DFT results

W2GaC (R3m) | GGA-PBEsol (remark: without LO-TO splitting) | highest-frequency Γ mode without LO–TO splitting 690 cm⁻¹
ZnH2CdO2Cl2 (P3m1) | MACE-MPA-0+D3(BJ) (machine-learned potential) (remark: without LO-TO splitting) | highest-frequency Γ mode without LO–TO splitting 3587 cm⁻¹
SiGe4C (I-4m2), at 3 GPa | SevenNet-l3i5 (machine-learned potential) (remark: without LO-TO splitting) | highest-frequency Γ mode without LO–TO splitting 517 cm⁻¹
cubic ZrV4W (F-43m, #216) | r²SCAN (remark: without LO-TO splitting) | highest-frequency Γ mode without LO–TO splitting 337 cm⁻¹
rhombohedral HfCuAg3Zn (R3m, #160) | PET-OMat-S (machine-learned potential) (remark: without LO-TO splitting) | highest-frequency Γ mode without LO–TO splitting 295 cm⁻¹
L12 FePd3 | HSE (remark: without LO-TO splitting) | highest-frequency Γ mode without LO–TO splitting 219 cm⁻¹
Co2Fe (C2/c), +1.2% uniaxial strain along [010] | EAM (force field) (remark: without LO-TO splitting) | highest-frequency Γ mode without LO–TO splitting 308 cm⁻¹
tetragonal Si2C3 (I-4m2, #119), at 10 gigapascals | GGA-PBEsol (remark: without LO-TO splitting) | highest-frequency Γ mode without LO–TO splitting 1044 cm⁻¹
MgRhPtAu (Pmmm) | r²SCAN (remark: without LO-TO splitting) | highest-frequency Γ mode without LO–TO splitting 266 cm⁻¹
MgIrCuAl (F-43m) | r²SCAN (remark: without LO-TO splitting) | highest-frequency Γ mode without LO–TO splitting 341 cm⁻¹
tetragonal BaScSiF (P4/nmm, #129) | r²SCAN (remark: without LO-TO splitting) | highest-frequency Γ mode without LO–TO splitting 318 cm⁻¹
trigonal Ba2Al2Se5 (P-3m1, #164) | optB88-vdW (remark: without LO-TO splitting) | highest-frequency Γ mode without LO–TO splitting 424 cm⁻¹
Cs3TeO4F (P-43m) | HSE (remark: without LO-TO splitting) | highest-frequency Γ mode without LO–TO splitting 810 cm⁻¹
C2HgN2S2 (C2/m), at 2 GPa | rVV10 (remark: without LO-TO splitting) | highest-frequency Γ mode without LO–TO splitting 2063 cm⁻¹ [experimental value: C2HgN2S2 (C2/m) at ambient pressure: highest zone-centre phonon 2112 cm⁻¹ (Raman spectroscopy)]
tetragonal MgY2GeN4 (I-42m, #121) | vdW-DF-cx (remark: without LO-TO splitting) | highest-frequency Γ mode without LO–TO splitting 631 cm⁻¹
Li2MgHgSb2 (P-4m2) | GGA-PBEsol (remark: without LO-TO splitting) | highest-frequency Γ mode without LO–TO splitting 313 cm⁻¹
trigonal Al3PAs2 (P3m1, #156) | GGA-PBEsol (remark: without LO-TO splitting) | highest-frequency Γ mode without LO–TO splitting 443 cm⁻¹
orthorhombic AgMgCuS2 (Pccm, #49), at 1.5 gigapascals | HSE (remark: without LO-TO splitting) | highest-frequency Γ mode without LO–TO splitting 390 cm⁻¹
cubic ordered Hf0.5Ti0.5V2 (F-43m, #216) | HSE (remark: without LO-TO splitting) | highest-frequency Γ mode without LO–TO splitting 201 cm⁻¹
monoclinic ordered ZnSnAs1.5Sb0.5 (C2, #5), (001) biaxial strain, ε = -1.6% | GGA-PBEsol (remark: without LO-TO splitting) | highest-frequency Γ mode without LO–TO splitting 240 cm⁻¹
monoclinic Ba3In2As4 (C2/m, #12) | PET-MAD-S 1.6 (machine-learned potential) (remark: without LO-TO splitting) | highest-frequency Γ mode without LO–TO splitting 195 cm⁻¹
Rb2Zn2OSe2 (C2/m), -2% uniaxial strain along [100] | GGA-PBEsol (remark: without LO-TO splitting) | highest-frequency Γ mode without LO–TO splitting 661 cm⁻¹
Zn2STe (P3m1), -1.2% biaxial strain in the (11-20) plane | HSE (remark: without LO-TO splitting) | highest-frequency Γ mode without LO–TO splitting 335 cm⁻¹
tetragonal B2PAs (P-4m2, #115) | r2SCAN+D3(BJ)-ATM (remark: without LO-TO splitting) | highest-frequency Γ mode without LO–TO splitting 772 cm⁻¹